We ran MS-PBEl on MgSi (Pnma) and found that its electronic density of states near the Fermi level (within about 0.4 eV) is 0.259 states/eV per atom. We ran DFT-HSE06 on Y6In2GaP3 (C2/m) (+0.5% biaxial strain in the (010) plane) and found that its electronic density of states near the Fermi level (within about 0.4 eV) is 0.377 states/eV per atom, its strain energy per atom is 0.556 meV/atom and its average in-plane stress (tensile positive) is 0.650 GPa. When Ba3Hf3Sb2P4 (P-1) is calculated with optPBE-vdW, the electronic density of states near the Fermi level (within about 0.4 eV) is 0.268 states/eV per atom and the mixing enthalpy with respect to R-3m BaHfP2 and R-3m BaHfSb2 is 33.80 meV/atom. We ran DFT-r2SCAN on BaCaNb2B8 (Immm) and found that its electronic density of states near the Fermi level (within about 0.4 eV) is 0.264 states/eV per atom, its highest zone-center phonon frequency of the computed cell is 798.1 cm-1 and its mixing enthalpy with respect to P6/mmm CaNbB4 and P6/mmm BaNbB4 is 48.59 meV/atom. When Hf8Fe3Ni (P422) is calculated with mBEEF, the electronic density of states near the Fermi level (within about 0.4 eV) is 0.853 states/eV per atom. We ran rSCAN on CaNbO3 (Imma) and found that its electronic density of states near the Fermi level (within about 0.4 eV) is 0.334 states/eV per atom. When Sr3YAl8 (P3m1) (on the lattice of Ca3YAl8) is calculated with AM05, the electronic density of states near the Fermi level (within about 0.4 eV) is 0.534 states/eV per atom. We ran HISS on Pd8B3C (P422) and found that its electronic density of states near the Fermi level (within about 0.4 eV) is 0.276 states/eV per atom. We ran vdW-DF3-opt2 on SrNiRuGe2 (F222) and found that its electronic density of states near the Fermi level (within about 0.4 eV) is 0.448 states/eV per atom. When FePdNi2B2 (Fmm2) is calculated with r2SCAN+rVV10 (remark: not the ground state), the electronic density of states near the Fermi level (within about 0.4 eV) is 0.643 states/eV per atom, the spin polarisation in the vicinity of the Fermi level is -36.08 % and the maximum spin magnetic moment on a single atom is 2.751 Bohr magnetons. When Ta6AgAu3 (Amm2) is calculated with optB88-vdW, the electronic density of states near the Fermi level (within about 0.4 eV) is 0.601 states/eV per atom. When Ti (P6/mmm) is calculated with DFT-HSE06, the electronic density of states near the Fermi level (within about 0.4 eV) is 0.638 states/eV per atom. When Lu2ScCo3C6 (C2) is calculated with DFT-PBEsol, the electronic density of states near the Fermi level (within about 0.4 eV) is 0.429 states/eV per atom, the G_VRH is 107.5 GPa, the VRH Young's modulus is 272.0 GPa, the highest zone-center phonon frequency of the computed cell is 1343 cm-1, the mixing enthalpy with respect to Amm2 ScCoC2 and Amm2 LuCoC2 is 6.427 meV/atom and the VRH Poisson's ratio is 0.265. We ran DFT (LDA) on LuOs2Si2 (I4/mmm) and found that its electronic density of states near the Fermi level (within about 0.4 eV) is 0.546 states/eV per atom. We ran WC on CdRh2In (R-3m) (on the lattice of MnRh2In) and found that its electronic density of states near the Fermi level (within about 0.4 eV) is 0.361 states/eV per atom. We ran DFT-PBEsol on Nb4W (P-1) and found that its electronic density of states near the Fermi level (within about 0.4 eV) is 1.131 states/eV per atom and its highest zone-center phonon frequency of the computed cell is 227.3 cm-1. We ran DFT-HSE06 on Hf2TiZr6Ag3 (Cmmm) and found that its electronic density of states near the Fermi level (within about 0.4 eV) is 0.684 states/eV per atom, its highest zone-center phonon frequency of the computed cell is 212.7 cm-1 and its mixing enthalpy with respect to P4/mmm HfZr2Ag and P4/mmm TiZr2Ag is 7.246 meV/atom. When theta-MnN (I4/mmm) (+0.8% biaxial strain in the (001) plane) is calculated with DFT-PBEsol, the electronic density of states near the Fermi level (within about 0.4 eV) is 0.517 states/eV per atom, the highest zone-center phonon frequency of the computed cell is 527.0 cm-1, the maximum spin magnetic moment on a single atom is 2.795 Bohr magnetons, the strain energy per atom is 1.797 meV/atom and the average in-plane stress (tensile positive) is 3.935 GPa. As measured, unstrained MnN (theta-MnN, tetragonally distorted NaCl type, I4/mmm) has an ordered moment of 3.3 μB (for Mn, 300 K, neutron powder diffraction). We ran DFT-r2SCAN on Ir6PbGe5 (R32) and found that its electronic density of states near the Fermi level (within about 0.4 eV) is 0.378 states/eV per atom, its highest zone-center phonon frequency of the computed cell is 239.4 cm-1 and its mixing enthalpy with respect to P63/mmc IrPb and P63/mmc IrGe is -26.77 meV/atom. When Co4SnGe7 (P-43m) is calculated with DFT (LDA), the electronic density of states near the Fermi level (within about 0.4 eV) is 0.518 states/eV per atom and the mixing enthalpy with respect to Fm-3m CoSn2 and Fm-3m CoGe2 is 23.56 meV/atom. When SiSe2 (silicon(IV) selenide) (Pa-3) is calculated with r2SCAN+rVV10, the electronic density of states near the Fermi level (within about 0.4 eV) is 0.351 states/eV per atom. We ran DFT-HSE06 on Nb4Rh4Sn3Sb (P-43m) (on the lattice of Nb4Rh4Bi3Sb) and found that its electronic density of states near the Fermi level (within about 0.4 eV) is 0.792 states/eV per atom. When CaCdGe (P4/nmm) is calculated with DFT-r2SCAN, the electronic density of states near the Fermi level (within about 0.4 eV) is 0.179 states/eV per atom. When Sr2Ni2In3Sn3 (C2) is calculated with DFT-PBEsol, the electronic density of states near the Fermi level (within about 0.4 eV) is 0.428 states/eV per atom, the G_VRH is 24.70 GPa, the VRH Young's modulus is 65.40 GPa, the highest zone-center phonon frequency of the computed cell is 237.1 cm-1, the mixing enthalpy with respect to I4mm SrNiSn3 and I4mm SrNiIn3 is -15.66 meV/atom and the VRH Poisson's ratio is 0.324. We ran DFT-r2SCAN on WOF3 (Cmcm) and found that its electronic density of states near the Fermi level (within about 0.4 eV) is 0.551 states/eV per atom. When Sn3SiCGe3 (Amm2) is calculated with mBEEF, the electronic density of states near the Fermi level (within about 0.4 eV) is 0.189 states/eV per atom. We ran DFT-HSE06 on Ti4AlSb (P-1) and found that its electronic density of states near the Fermi level (within about 0.4 eV) is 0.592 states/eV per atom. When SnW4S3Se7 (P3m1) is calculated with GFN1-xTB (tight binding), the electronic density of states near the Fermi level (within about 0.4 eV) is 0.364 states/eV per atom, the G_VRH is 32.52 GPa, the VRH Young's modulus is 84.26 GPa, the stiffness matrix element C11 is 148.5 GPa, the stiffness matrix element C12 is 15.42 GPa and the stiffness matrix element C13 is 44.83 GPa. When Ti2Ni5Pd (I4/mmm) is calculated with DFT-r2SCAN, the electronic density of states near the Fermi level (within about 0.4 eV) is 0.719 states/eV per atom, the highest zone-center phonon frequency of the computed cell is 293.9 cm-1 and the mixing enthalpy with respect to Pm-3m TiNi3 and Pm-3m TiPd3 is 38.25 meV/atom. We ran HISS on Al3In5 (Amm2) and found that its electronic density of states near the Fermi level (within about 0.4 eV) is 0.373 states/eV per atom and its highest zone-center phonon frequency of the computed cell is 169.4 cm-1. When La2Pd2ZnHgGa4 (C222) is calculated with DFT-PBEsol, the electronic density of states near the Fermi level (within about 0.4 eV) is 0.604 states/eV per atom and the highest zone-center phonon frequency of the computed cell is 230.4 cm-1. When BaSrPd2Si2Ge4 (Amm2) is calculated with HSE12+SOC, the electronic density of states near the Fermi level (within about 0.4 eV) is 0.292 states/eV per atom.